Simulation summary

formula, symmetry, system, functional, remark, enthalpy of formation [eV atom⁻¹], measured
InGaAs2, C2, C2 order, PBE+D3, doubtful: it includes the strain energy of another functional's geometry, -0.28, -
rhombohedral AgScSe₂, "R3m, No. 160", -, DFT (LDA), doubtful: it includes the strain energy of another functional's geometry, -1.07, -
cubic Cd₄TeO₇, "F4̄3m, No. 216", -, SevenNet-l3i5 (machine-learned potential), -, -0.86, -
TaAl, P-6m2, -, PET-OMat-S (machine-learned potential), -, -0.17, TaAl (phase not stated): formation enthalpy -19.2 kcal/mol (298 K)
tetragonal ordered KCl₀.₈I₀.₂, "P4/mmm, No. 123", -, DFT-PBEsol, doubtful: it includes the strain energy of another functional's geometry, -1.79, -
hexagonal Co₂PBr, "P6̄m2, No. 187", -, MACE-MPA-0 (machine-learned potential), doubtful: it includes the strain energy of another functional's geometry, 0.13, -
Au2O3, Fdd2, -, vdW-DF-C09, -, -0.14, "formation enthalpy -13 kJ/mol (powder, differential scanning calorimetry of thermal decomposition)"
CdZnBr2I2, Pmm2, -, PET-OMAD-S+D3(BJ) (machine-learned potential), -, -0.92, -
tetragonal TiHf₂N₃, "I4/mmm, No. 139", -, DFT-PBEsol, -, -1.96, -
hexagonal Nb₂MoCN₂, "P6̄m2, No. 187", -, SCAN, doubtful: it includes the strain energy of another functional's geometry, -0.75, -
TiZrO4, R-3m, -, MACE-MPA-0+D3(BJ) (machine-learned potential), -, -3.24, "TiZrO4 (Pbcn): formation enthalpy -2024.1 kJ/mol, or -3.4964 eV/atom (298 K)"
ordered Ge₀.₂₅Sn₀.₇₅O, -, ultrathin sheet, PW91, -, -1.28, -
rhombohedral BiSn, "R3̄m, No. 166", -, PET-OMat-S (machine-learned potential), -, 0.11, -
rhombohedral LiNaAs₂F₁₂, "R3̄m, No. 166", -, DFT (r2SCAN), doubtful: it includes the strain energy of another functional's geometry, -2.56, -
trigonal MoSi₄C₅, "P3m1, No. 156", -, DFT-PBEsol, -, -0.04, -
tetragonal Co₈PN, "P4̄2m, No. 111", -, DFT-PBEsol, -, 0.23, -
TiHf3C3N, R3m, -, MACE-MPA-0 (machine-learned potential), -, -1.21, -
cubic sodium tantalate, "Pm3̄m, No. 221", -, MACE-MPA-0 (machine-learned potential), -, -2.80, "NaTaO3 (orthorhombic perovskite, Pnma): formation enthalpy -1378 kJ/mol (powder, 298 K, oxide melt solution calorimetry with thermochemical cycle)"
tetragonal Ti₂AgYO₆, "I4̄2m, No. 121", -, DFT-PBEsol, doubtful: it includes the strain energy of another functional's geometry, -2.72, -
trigonal ReVS₃Te, "P3m1, No. 156", -, vdW-DF-C09, doubtful: it includes the strain energy of another functional's geometry, -0.68, -
trigonal GaSb₂BBi₄, "P3m1, No. 156", -, DFT-PBE, -, 0.38, -
rhombohedral GaFeBi₂O₆, "R3, No. 146", -, revPBE, doubtful: it includes the strain energy of another functional's geometry, -1.15, -
MoWTe4, P-6m2, -, rVV10, -, -0.07, -
Pb2SeTe, R-3m, -, DFT-PBE, -, -0.53, -
monoclinic NiCo₂FeB₄, "Pm, No. 6", -, DFT (r2SCAN), doubtful: it includes the strain energy of another functional's geometry, -0.24, -
orthorhombic Mo₂HfZrSi₄, "Pmm2, No. 25", -, DFT-PBEsol, -, -0.39, -
trigonal ordered SnS₀.₆Se₁.₄, "P3m1, No. 156", -, rev-vdW-DF2, -, -0.38, -
tetragonal NiFe₂Co, "P4mm, No. 99", -, PET-OMat-S (machine-learned potential), -, 0.02, -
spinel CdCr2S4, Fd-3m, spins ferromagnetic, DFT (LDA), -, -0.69, -
monoclinic Cr₉K₂O₁₉, "C2/m, No. 12", -, PBE+U, -, -1.88, -
cubic PtIr, "Pm3̄m, No. 221", -, DFT-PBEsol, -, 0.42, -
hexagonal NbVN₂, "P6₃/mmc, No. 194", -, DFT-PBE, -, -1.01, -